Simulation summary

When trigonal LiPd₂Ga₃ [P-3m1, #164] is calculated with r2SCAN, Reuss's bound at 300 K, the bulk modulus in the Reuss approximation at T = 300 K from the r2SCAN meta-GGA is 101.1 GPa.
When L12 LaSn₃ is calculated with r2SCAN, Reuss's bound at 300 K, the bulk modulus in the Reuss approximation at T = 300 K from the r2SCAN meta-GGA is 55 GPa. Experimentally, it has a bulk modulus of 51.5 GPa (295 K, from elastic constants of the neutron phonon dispersion).
When rhombohedral Mo₆Be₂C₇ [R-3m, #166] is calculated with r2SCAN, Reuss's bound at 300 K, the bulk modulus in the Reuss approximation at T = 300 K from the r2SCAN meta-GGA is 323.3 GPa.
When monoclinic Ba₂MgSi₂O₇ [C2/c, #15] is calculated with r2SCAN, Reuss's bound at 300 K, the bulk modulus in the Reuss approximation at T = 300 K from the r2SCAN meta-GGA is 77.4 GPa. Measurements on Ba2MgSi2O7 (C2/c) find a bulk modulus of 85 GPa (high-pressure synchrotron X-ray diffraction).